formula	symmetry	system	lab value	method	result
Hf$_5$ZrN$_6$	C2/m, #12	-	-	DFT (PBE)	unit-cell parameter a 10.68 Å; unit cell dimension b 3.206 Å; c lattice constant 9.095 Å; mass per unit volume 12.58 g/cc; mean distance to the closest neighbouring atom 2.256 Å; lattice angle β of the conventional cell 115.2 deg
anduoite (RuAs$_2$)	-	Rh$_{\mathrm{Ru}}$ center, 1 of 8 replaced	-	DFT (PBE)	unit-cell parameter a 5.488 Å; unit cell dimension b 6.237 Å; c lattice constant 3.021 Å; avg. dopant–NN distance (6 neighbors) 2.503 Å; change in cell volume per atom 0.393 %
Y2Sc5N7	R-3m	O substituting for N (site 1 of 4), 4.76% O	-	r2SCAN meta-GGA	unit-cell parameter a 3.267 Å; c lattice constant 56.02 Å; avg. dopant–NN distance (6 neighbors) 2.374 Å; change in cell volume per atom -0.299 %
ordered Sn$_{0.5}$Si$_{0.5}$O$_2$	Pmn2$_1$, #31	-	-	DFT (PBE)	unit-cell parameter a 2.987 Å; unit cell dimension b 9.188 Å; c lattice constant 4.475 Å; mass per unit volume 5.700 g/cc; mean distance to the closest neighbouring atom 1.875 Å; average distance from Si to its 6 nearest neighbors 1.855 Å
ordered Ta$_{0.5}$Nb$_{0.5}$S$_{0.5}$Se$_{1.5}$	P3m1, #156	-	-	PBE+D3(BJ)	unit-cell parameter a 3.395 Å; c lattice constant 24.36 Å
Cd$_3$Se$_2$Te	P2$_1$, #4	-	-	DFT (PBEsol)	unit-cell parameter a 4.400 Å; unit cell dimension b 7.186 Å; c lattice constant 11.64 Å
orthorhombic TlF	Pbcm	-	a = 6.096, b = 5.489, c = 5.183 Å (diffraction, on the paper's own axes), density = 8.36 g/cm³ (293 K)	rev-vdW-DF2	unit-cell parameter a 6.088 Å; unit cell dimension b 5.394 Å; c lattice constant 5.248 Å; mass per unit volume 8.609 g/cc; mean distance to the closest neighbouring atom 2.475 Å; mean interlayer distance 6.088 Å
BaSi6N8	Imm2	-	a = 7.932, b = 9.344, c = 4.836 Å (powder X-ray diffraction, on the paper's own axes)	DFT (PBEsol)	unit-cell parameter a 7.936 Å; unit cell dimension b 9.364 Å; c lattice constant 4.838 Å
A15 Nb$_3$Pt	Pm$\bar{3}$n, #223	-	a = 5.153 Å	DFT (PBEsol)	unit-cell parameter a 5.128 Å
ZnS	P3m1	-	-	r2SCAN meta-GGA	unit-cell parameter a 3.809 Å; c lattice constant 24.90 Å
MnBi	P6$_3$/mmc, #194	-	a = 4.29, c = 6.126 Å (NiAs type, 298 K, neutron diffraction), density = 9040 kg/m³, or 9.04 g/cm³ (NiAs type)	DFT (PBEsol)	unit-cell parameter a 4.225 Å; c lattice constant 5.627 Å; mass per unit volume 10.07 g/cc; mean distance to the closest neighbouring atom 2.815 Å; separation of the closest pair of atoms 2.814 Å
SiGe	R3m	Bi substituting for Ge (site 3 of 5), 1 in 20	-	DFT (PBEsol)	unit-cell parameter a 3.954 Å; c lattice constant 48.24 Å; avg. dopant–NN distance (4 neighbors) 2.645 Å; change in cell volume per atom 1.486 %